C17H20F2N4O3S (P1): theory against experiment

Volume: calculated: r2SCAN+rVV10 8.81 Å³/atom | expt.: 9.35 Å³/atom (293 K, diffraction)